DFT results

Q: What does DFT-LDA give for Ag2PdSn intermetallic (P3m1)?
A: The electronic DOS in a window of about ±0.2 eV centered on the Fermi energy is 0.316 states/eV per atom.

Q: What does RS-DDH give for LaSrO2Br (I4mm)?
A: The calculated E_g^dir is 5.243 eV.

Q: What does MS-B86bl give for Y5Ge2O12 (C2/m)?
A: The electronic DOS in a window of about ±0.4 eV centered on the Fermi energy is 0.648 states/eV per atom.

Q: What does HSE06 hybrid DFT give for H4NiO2I2 (Pmna) (at 2.5 GPa)?
A: The threshold energy for strong absorption (10 per micrometer) is 3.526 eV, the reflectivity at 589 nm is 12.79 %, the refractive index at 589 nm is 2.113, the imaginary refractive index (589 nm) is 0.000 and the imaginary refractive index (193 nm) is 0.190.

Task: estimate the DFT (PBEsol) result for CrAu4 intermetallic (I4/m) (parallel spin alignment).
Answer: electronic DOS in a window of about ±0.4 eV centered on the Fermi energy 0.615 states/eV per atom, spin polarisation of the electronic states near the Fermi level 48.27 % and largest single-site spin moment (m_max) 3.398 μ_B
Measurements on CrAu4 (Au4X structure, I4/m) find an ordered moment of 3.2 μB (for Cr, literature magnetic measurement).

Q: What does SevenNet-l3i5+D3(BJ) (machine-learned potential) give for LaFI2 (P6_3/mmc)?
A: The lowest q = 0 optical phonon frequency ν_opt (minus sign if imaginary) is 13.38 cm⁻¹.

Task: estimate the DFT (PBEsol) result for Mn2Rh5Cu (I4/mmm) (at 16 GPa) (remark: not the ground state).
Answer: cell volume per atom 12 Å³/atom

Task: estimate the DFT (PBEsol) result for LiAu2 (Fd-3m).
Answer: electronic DOS in a window of about ±0.2 eV centered on the Fermi energy 0.255 states/eV per atom

Task: estimate the DFT (PBEsol) result for Rh4Sb4SeS3 (R3).
Answer: calculated band-gap energy 0.8 eV

Task: estimate the DFT-LDA result for the lithium magnesium bromide Li2MgBr4 (Cmmm) (+1.6% strain along [010], no Poisson relaxation).
Answer: E_strained − E_unstrained 0.696 meV atom⁻¹ and uniaxial tensile stress (negative in compression) 0.710 GPa

Task: estimate the rSCAN result for the lithium platinum chloride Li2PtCl6 (Fm-3m).
Answer: calculated band-gap energy 2.0 eV

Task: estimate the rev-vdW-DF2 result for the tin platinum sulfide SnPt3S8 (C2/m).
Answer: calculated band-gap energy 0.5 eV

Q: What does DFT-LDA give for ZrSn2S4Se2 (Cm) (+0.8% uniaxial strain along [010]) (remark: doubtful)?
A: The direction-averaged hole mass m_h (harmonic mean) is 0.437 m_0.

Q: What does r2SCAN meta-GGA give for the copper cobalt sulfide CuCoS2 (P6_3/mmc)?
A: The direction-averaged hole mass m_h (harmonic mean) is 0.990 m_0.

Task: estimate the vdW-DF-cx result for AuAl3In2Se8 (P-4).
Answer: direction-averaged hole mass m_h (harmonic mean) 0.982 m_0

Q: What does HSE06 hybrid DFT give for Fe6AlGe (P-6m2) (spins alternating (0001) planes)?
A: The electronic DOS in a window of about ±0.2 eV centered on the Fermi energy is 0.354 states/eV per atom, the spin polarisation of the electronic states near the Fermi level is 22.13 % and the largest single-site spin moment (m_max) is 2.931 μ_B.

Task: estimate the DFT (PBEsol) result for MoPtCo6 intermetallic (P4/mmm).
Answer: heat of formation 0.0 eV atom⁻¹

Q: What does HSE06@PBE give for ordered In0.75Ga0.25P (Amm2)?
A: The calculated E_g^dir is 1.271 eV.
In the lab, In0.75Ga0.25P (P63mc) shows a band gap of 1.6 eV (nanostructure, 10 K, photoluminescence assigned to band-to-band emission).

Task: estimate the DFT (PBEsol) result for Sr2HgSn intermetallic (Pm-3m).
Answer: cell volume per atom 31 Å³/atom

Task: estimate the r2SCAN meta-GGA result for Mg2CdZn2Te5 (I-4m2).
Answer: heat of formation -0.7 eV atom⁻¹

Q: What does DFT (PBEsol) give for ZrIrGa5 intermetallic (P4/mmm)?
A: The cell volume per atom is 17 Å³/atom.

Q: What does r2SCAN meta-GGA give for the zirconium vanadium carbide Zr5VC6 (C2/m) (remark: doubtful: two programs disagree under PBEsol)?
A: The cell length b is 9.819 Å.

Task: estimate the r2SCAN meta-GGA result for NaCaLuH6 (P-6) (-0.8% biaxial strain in the (11-20) plane).
Answer: calculated E_g^dir 4.081 eV

Q: What does HSE06 hybrid DFT give for HfPd9Ga2 intermetallic (P4/mmm)?
A: The lowest q = 0 optical phonon frequency ν_opt (minus sign if imaginary) is 62.24 cm⁻¹.